| formula | space group | case | functional | remark | result | measured |
|---|---|---|---|---|---|---|
| NaAsF4 | R-3m | - | DFT (LDA) | - | volume 11.9 Å³/atom | - |
| GeSSe | - | freestanding sheet, biaxial in-plane strain ε = -1.5% | hybrid DFT (HSE06) | - | computed band gap 0.69 eV | - |
| InGa5N6 | Cm | under uniaxial strain of +2% in the [001] direction | DFT (r2SCAN) | - | mean electron mass 0.15 m_e | - |
| vacancy-ordered double perovskite cesium hexachlorozirconate | - | - | hybrid DFT (HSE06) | - | computed band gap 5.07 eV | Cs2ZrCl6 (Fm-3m): optical gap = 4.77 eV (nanostructure, UV-visible absorption onset) |
| Ba4PbSn5O15 | P4/mmm | (001) plane strained biaxially by -1% | DFT (PBE) | - | strain normal to the (001) plane 0.646 % | - |
| Ga2SbI | P-6m2 | - | DFT (LDA) | - | energy of formation -0.10 eV/atom | - |
| K2Na3Ag3Se4 | Cm | - | RPBE | - | mean electron mass 0.26 m_e | - |
| ordered W0.5Mo0.5S0.5Te1.5 | P3m1 | (0001) plane strained biaxially by +1% | PBEsol0 | doubtful: the step to a band edge, which was taken from another method's bands, may not hold here | computed smallest direct gap 1.342 eV | - |
| alpha-germanium monotelluride | - | (0001) plane strained biaxially by +2.25% | DFT (PBE) | - | volume 28.8 Å³/atom | unstrained GeTe (Fm-3m): volume = 27.27 Å³/atom (diffraction) |
| NiSi | Pmmn | -1.2% uniaxial strain along [010] | PET-OMat-S (machine-learned potential) | - | volume 11.6 Å³/atom | unstrained NiSi (Pnma): volume = 12.10 Å³/atom (diffraction) |
| MgCdZnO3 | Imm2 | - | DFT (PBE) | - | volume 13.7 Å³/atom | - |
| NiSBr | - | freestanding sheet | DFT (LDA) | - | density of states within about 0.2 eV of the Fermi level 0.618 states/eV per atom | - |
| MgTa2O6 | P42/mnm | +1.6% uniaxial strain along [001], other dimensions held | HSE06@PBE | - | computed band gap 4.73 eV | MgTa2O6 (P42/mnm): optical gap = 4.28 eV (at an unstated temperature, from the absorption edge in transmission, on a single crystal) |
| SnPbCd2Zn4Te8 | Pm | (010) plane strained biaxially by +2.4% | DFT (r2SCAN) | - | lattice constant a 9.071 Å; lattice constant b 4.371 Å; lattice constant c 13.76 Å; density 5.639 g/cm³; mean distance to the nearest neighbour 2.739 Å; shortest distance from Te to its first shell of neighbours 2.638 Å | - |
| ferroelectric LN | R3c | R3c symmetry prior to optimization | SevenNet-0 (machine-learned potential) | - | volume 11.1 Å³/atom | volume = 10.62 Å³/atom (293 K, diffraction) |
| molybdenum phosphide (MoP) | P63/mmc | P63/mmc symmetry prior to optimization | PET-MAD-S 1.6 (machine-learned potential) | - | energy of formation -0.69 eV/atom | - |